ordered Sr2Sn0.5Ge0.5O4 [C2/m, No. 12] | HSE06 | calculated smallest direct gap 4.553 eV
Ca2SnO4 [Pbam], +3% biaxial strain in the (001) plane | PBEsol | volume 13.5 Å³/atom; vs experiment: unstrained Ca2SnO4 (Pbam): volume 13.02 Å³/atom (diffraction)
Ba2ZrSnO6 [I4/m, No. 87] | r2SCAN+rVV10 | calculated smallest direct gap 4.944 eV; vs experiment: BaZr0.5Sn0.5O3 (alloy, Pm-3m): band gap 4.2 eV (UV-vis diffuse reflectance at room temperature)
ordered In0.5Ga0.5S [I4/mcm, No. 140] | HSE06 | energy of formation -0.59 eV/atom
AuAsO4 [C2/c] | HSE06 | calculated smallest direct gap 3.723 eV
AlBN2 [R3m], +1.5% uniaxial strain along [0001], other dimensions held | r2SCAN | energy relative to the unstrained cell 3.822 meV/atom | uniaxial stress, positive in tension 10.39 GPa
Zn2SiO4 [Imma, No. 74] | HSE06 (remark: without LO-TO splitting) | top optical phonon 774 cm-1
HRhTe2 [Pmn21, No. 31] | PBEsol+DMFT | largest lasting moment of a d shell in the paramagnet 0.038 μB | largest instantaneous moment of a d shell 1.101 μB | mass enhancement of the quasiparticles 1.041